BaHOBr(010) slab in Pnma, No. 62, film 4.3 angstroms in thickness
functional: PBEsol+D3
E$_{vac}$ − E$_{VBM}$: 6.35 eV

ordered Cd$_{0.8}$Zn$_{0.2}$Se$_{0.8}$S$_{0.2}$ in P1, No. 1
functional: r2SCAN
conduction-band effective mass: 0.11 m₀

Zr2TiS3Se3, Ta substituting for Zr (next to 3 S and 3 Se) in a sheet, 1 in 6
functional: r2SCAN+rVV10
energy of substitution: 1.91 eV

Ba$_{2}$CaS$_{3}$(100) slab in Immm, No. 71, film 8.6 angstroms in thickness
functional: SCAN
CBM depth below vacuum: 1.57 eV

Ir$_{4}$Zn$_{5}$ in I4/mmm, No. 139
functional: PBEsol
compression modulus: 205 GPa

ordered Mg$_{0.125}$Zn$_{0.875}$S$_{0.125}$Se$_{0.875}$ in Cm, No. 8
functional: HLE17
calculated maximum bandgap in the neighbourhood of the Fermi energy: 2.492 eV
calculated energy gap between occupied and unoccupied states: 2.492 eV

Ta3TiC2Sn2 in P3m1, neutral Ta interstitial, 32-atom cell, from the pure elements
functional: r2SCAN
E$_{form}$: 6.84 eV

Zr6AlO in R-3, (11-20) surface, 12.5 Å film
functional: r2SCAN
D(E) averaged from about 0.2 eV below to about 0.2 eV above E$_{F}$: 0.978 states/eV per atom

TiIrZnGa in F-43m, No. 216, $\mathrm{Sn_{Ga}}$ center, 1/8 substitution
functional: DD-r2SCANH
remark: doubtful
calculated maximum bandgap in the neighbourhood of the Fermi energy: 0.342 eV
net μ$_{spin}$ per cell: 0.000 Bohr magnetons
largest on-site spin moment: 0.000 Bohr magnetons

epsilon-molybdic oxide, $\mathrm{Bi_{Mo}}$ center, with 12.5% bismuth
functional: r2SCAN+rVV10
lattice parameter a: 3.897 Å
cell length b: 3.728 Å
cell length c: 7.107 Å
mean distance between the dopant and its 4 nearest neighbours: 2.043 Å
change in cell volume per atom: 1.423 %

4H-tin(IV) sulfide, $\mathrm{Rh_{Sn}}$ center, 1/8 substitution
functional: MACE-MPA-0 (machine-learned potential)
remark: doubtful: it includes the strain energy of another functional's geometry
energy of substitution: 0.32 eV

Mg$_{9}$LaSc$_{2}$ in C2/m, No. 12, neutral $\mathrm{V_{Sc}}$ center, supercell of 36 atoms
functional: r2SCAN
mean outward NN displacement Δr around the defect: 0.051 Å
largest displacement of a host atom: 0.121 Å

ZnSnO3 in R3m, sheet, 2 layers
functional: HSE06+D3(BJ)
calculated band-gap energy: 0.27 eV
experiment: bulk ZnSnO3 (R-3): optical gap = 3.7 eV (at an unstated temperature, by optical absorption)

NaLiO2 in P63/mmc, (11-20) surface, 6.6 Å film
functional: HISS
calculated E$_{g}$ (direct): 4.650 eV

Ta$_{3}$MoN$_{4}$ in P2/m, No. 10
functional: PBEsol
atomic volume: 10.4 Å³/atom

FePt$_{4}$(10-11) slab in R-3m, No. 166, film 4.7 angstroms in thickness
functional: PBEsol+DMFT
largest long-lived d-shell local moment in the paramagnetic state: 2.939 Bohr magnetons
maximum equal-time d-shell moment: 3.075 Bohr magnetons